rhombohedral YSc2In2N5 [R-3m], -1% biaxial strain in the (0001) plane | MACE-MPA-0 (machine-learned potential) | average volume per atom: 13 Å3/atom
tetragonal Cu2In5 [I4/mmm] | PET-OMat-S (machine-learned potential) | average volume per atom: 22 Å3/atom
monoclinic Ta3W2Ru5 [P2/m], -2% biaxial strain in the (001) plane | MACE-MPA-0 (machine-learned potential) | average volume per atom: 15 Å3/atom
rhombohedral ScCdInO4 [R3m], -3% biaxial strain in the (11-20) plane | PET-OMAD-S (machine-learned potential) | average volume per atom: 13 Å3/atom
trigonal GaAl4BN6 [P3m1] | AM05 | average volume per atom: 10 Å3/atom
cubic La3Ni3Bi4 [I-43d] | DFT-PBE | average volume per atom: 25 Å3/atom
orthorhombic ordered NbS1.5Te0.5 [Pmn2_1] | r²SCAN+D3(BJ) | average volume per atom: 22 Å3/atom
cubic SrNbO3, -0.5% uniaxial strain along [110] | DFT-r2SCAN | average volume per atom: 13 Å3/atom [experimental value: unstrained SrNbO3 (Pnma): volume 13.07 Å³/atom (diffraction)]
rhombohedral CuZrH6 [R-3m] | DFT-PBE | average volume per atom: 7 Å3/atom
hexagonal Au2CuSn3 [P6_3/mcm], +2% biaxial strain in the (0001) plane | DFT-PBE | average volume per atom: 23 Å3/atom
L12 Pd3Mn [Pm-3m] | DFT-PBE | average volume per atom: 15 Å3/atom [experimental value: Pd3Mn (I4/mmm): volume 14.83 Å³/atom (diffraction)]
monoclinic Ga3Se2S [Cm] | PET-OMat-S+D3(BJ) (machine-learned potential) | average volume per atom: 24 Å3/atom
orthorhombic ordered Hf0.25Zr0.25Ti0.5N [Cmmm], +4.5% biaxial strain in the (001) plane | DFT-r2SCAN | average volume per atom: 11 Å3/atom
orthorhombic ordered ZnS0.5Se0.5 [Pmn2_1] | revPBE | average volume per atom: 23 Å3/atom
tetragonal Cu2Cd2N [P4/mmm] | DFT (LDA) | average volume per atom: 15 Å3/atom
antiperovskite Co3InN, -2% uniaxial strain along [111] | DFT-PBE | average volume per atom: 11 Å3/atom
tetragonal Ti2PdZn [P4/mmm] | DFT-PBEsol | average volume per atom: 15 Å3/atom
orthorhombic RuCo2PdSi8 [Pmmm], at 8 GPa | DFT-r2SCAN | average volume per atom: 13 Å3/atom
monoclinic ordered PtGe0.375Si0.625 [Pm], +1% biaxial strain in the (001) plane | PET-MAD-S 1.6 (machine-learned potential) | average volume per atom: 16 Å3/atom
pilsenite (Bi4Te3) | PBE+D3(BJ) | average volume per atom: 34 Å3/atom [experimental value: volume 34.22 Å³/atom (diffraction)]
trigonal GaB2N2As [P3m1], at 7.5 GPa | PET-OMat-S (machine-learned potential) | average volume per atom: 10 Å3/atom
AlGa3Sb4 [P-43m] | DFT-PBE | average volume per atom: 30 Å3/atom
trigonal ordered Si0.5Ge0.5 [P3m1] | PW91 | average volume per atom: 22 Å3/atom
rhombohedral AlVGe2 [R3m], at 20 GPa | DFT (LDA) | average volume per atom: 13 Å3/atom